DFT results

Compound & Space group & System & Theory & Remark & Result & lab value \\
\hline
rutile O₂Sn & - & ε_biax = -0.8% in the (001) plane & rigid-ion Morse (force field) & without LO-TO splitting & highest-frequency Γ mode without LO–TO splitting 876 cm-1 & unstrained O2Sn (rutile, P42/mnm): highest zone-centre phonon 776 cm⁻¹ (B2g Raman) \\
tetragonal PbTiO3 & P4mm & -1.6% biaxial strain in the (110) plane & PBE0 & - & calculated minimum vertical band gap 4.232 eV & - \\
rhombohedral F₃Ga & - & - & PET-OMat-S+D3(BJ) (machine-learned potential) & - & volume per atom 12 A^3/atom & volume 11.77 Å³/atom (293 K, diffraction) \\
AlSb & - & - & DFT-PBEsol & - & bulk modulus K 54 GPa & bulk modulus 58.2 GPa (zincblende) \\
orthorhombic HfNbO₈Zr₂ & C222, #21 & - & DFT-PBEsol & - & volume per atom 14 A^3/atom & - \\
wurtzite AsGa & P6₃mc, #186 & - & PET-MAD-S 1.6+D3(BJ) (machine-learned potential) & - & Hill shear modulus 40.93 GPa; VRH Young's modulus 101.8 GPa; elastic tensor component C11 126.3 GPa; elastic tensor component C12 42.71 GPa; elastic tensor component C13 27.34 GPa; elastic tensor component C33 147.5 GPa & AsGa (F-43m): Young's modulus 119 GPa (single crystal); AsGa (zincblende, F-43m): shear modulus 48.8 GPa (isotropic polycrystal average) \\
rhombohedral GaPSZn & R3m, #160 & ε_biax = -1% in the (0001) plane & DFT-PBEsol & - & ε_⊥ (normal to the (0001) plane) 0.541 % & - \\
HfTi2VSi4 & Pmm2 & at 8 GPa & DFT-PBEsol & - & volume per atom 14 A^3/atom & - \\
trigonal AsIn₂P & P3m1, #156 & - & GFN1-xTB (tight binding) & - & elastic tensor component C44 14.98 GPa; VRH Poisson's ratio 0.354; empirical Vickers hardness estimate 2.953 GPa; polycrystalline P-wave velocity 4.117 km/s; polycrystalline shear wave velocity 1.956 km/s; Debye temperature derived from elastic moduli 217.7 K & - \\
orthorhombic AgCu₂In₂Ni₃ & Pmm2, #25 & - & PET-OMat-S (machine-learned potential) & - & volume per atom 14 A^3/atom & - \\
tetragonal TbTe & I4/mmm, #139 & - & DFT-PBE & not the ground state; doubtful: the run may have ended in a false, metastable or unconverged electronic or spin state & density of states N(E) averaged over approximately E_F ± 0.4 eV 3.084 states/eV per atom; largest on-site spin moment 5.490 μB & - \\
tetragonal AlInN₄Sc₂ & I-4m2, #119 & ε_biax = +0.8% in the (100) plane & PBE0 & - & calculated energy gap 3.3 eV & - \\
cubic Ba₂O₆SnZr & Fm-3m, #225 & applied [001]–[110] shear of +3.6% & r²SCAN+SOC & doubtful & hole eff. mass (directional harmonic avg.) 1.320 mₑ & - \\
hexagonal O₃SrTi & P6₃/mmc, #194 & - & DFT-r2SCAN & - & volume per atom 12 A^3/atom & O3SrTi (Pm-3m): volume 11.91 Å³/atom (diffraction) \\
rhombohedral GeNi₃Si₄ & R3, #146 & - & MACE-MPA-0 (machine-learned potential) & - & softest optical mode frequency at q = 0 (negative if unstable) 10.20 cm-1 & - \\
In2PSb & P3m1 & - & SevenNet-l3i5 (machine-learned potential) & - & bulk modulus K 43 GPa & - \\
tetragonal HfO₈Zr₃ & P-4m2, #115 & ε_biax = -0.8% in the (001) plane & PBEsol+SOC & - & electron effective mass m* 0.82 mₑ & - \\
monoclinic MgO₃Si & Cm, #8 & ε_biax = +1.5% in the (100) plane & DFT-PBEsol & - & a 11.89 Å; b-axis lattice constant 2.855 Å; lattice parameter c 6.077 Å; density 3.365 g/cc; average nearest-neighbor distance 1.750 Å; shortest bond length from Mg to its first coordination sphere 1.823 Å & unstrained MgO3Si (phase not stated): density 3.18 g/cm³ \\
triclinic Al₂BGaN₄ & P1, #1 & - & DFT-PBE & doubtful: the cells may differ in a second way, such as a distortion that only some of them made, so their differences needn't come from the stated change & density 3.901 g/cc; average nearest-neighbor distance 1.676 Å; a 5.173 Å; b-axis lattice constant 5.534 Å; lattice parameter c 6.737 Å & - \\
hexagonal N₂O₂VY₂ & P-6m2, #187 & at 2.5 gigapascals & MACE-MPA-0 (machine-learned potential) & - & volume per atom 13 A^3/atom & - \\
Ti7IrSi8 & Pm & -0.5% biaxial strain in the (001) plane & DFT-PBE & - & calculated energy gap 0.0 eV & - \\
SnCl5 & - & sheet & DFT-PBEsol & - & average nearest-neighbor distance 2.608 Å; separation of the outermost nuclei along the surface normal 5.112 Å; a 3.657 Å; b-axis lattice constant 13.57 Å; mean distance between the Cl site and its first-shell neighbors 2.918 Å & - \\
cubic HfO₃Sr & - & - & DFT-PBEsol & without LO-TO splitting & highest-frequency Γ mode without LO–TO splitting 597 cm-1 & - \\
monoclinic Fe₃K₂O₄ & C2/c, #15 & - & PBE+U & - & net magnetic moment μ 0.0 μ_B/atom & - \\
rock-salt ScN & Fm-3m & - & DFT (LDA) & without LO-TO splitting & highest-frequency Γ mode without LO–TO splitting 316 cm-1 & ScN (Fm-3m): highest zone-centre phonon 340.7 cm⁻¹ (film, spectroscopic ellipsometry) \\
rutile HfO2 & P42/mnm & - & DFT-PBE & - & E_form -3.5 eV/atom & HfO2 (phase not stated): formation enthalpy -1147.7 kJ/mol \\
tetragonal HfO₆Sn₂Zr & P4/mmm, #123 & - & HSE06@PBE & - & calculated minimum vertical band gap 2.773 eV & - \\
H2CdO2 & P-3m1 & - & PBE+D3(BJ) & - & E_form -1.1 eV/atom & formation enthalpy -135 kcal/mol, or -1.171 eV/atom (298 K) \\
orthorhombic B₂ScTa & Pmn2₁, #31 & +1.5% uniaxial deformation along [010], cell otherwise fixed & PET-MAD-S 1.6 (machine-learned potential) & - & strain energy 2.856 meV per atom; longitudinal stress in uniaxial tension (+) or compression (−) 5.003 GPa & - \\
rhombohedral ClLiPY & R3m, #160 & ε_biax = +1.5% in the (0001) plane & DFT (LDA) & - & electron effective mass m* 0.80 mₑ & - \\
tetragonal I₄MgZn & I4₁/amd, #141 & - & DFT-PBE & - & calculated energy gap 0.0 eV & - \\
MnFeCoNi5 & Pmm2 & +2.4% biaxial strain in the (001) plane & DFT-PBEsol & - & a 3.558 Å; b-axis lattice constant 3.615 Å; lattice parameter c 6.772 Å; density 8.829 g/cc; average nearest-neighbor distance 2.443 Å; shortest bond length from Fe to its first coordination sphere 2.412 Å & - \\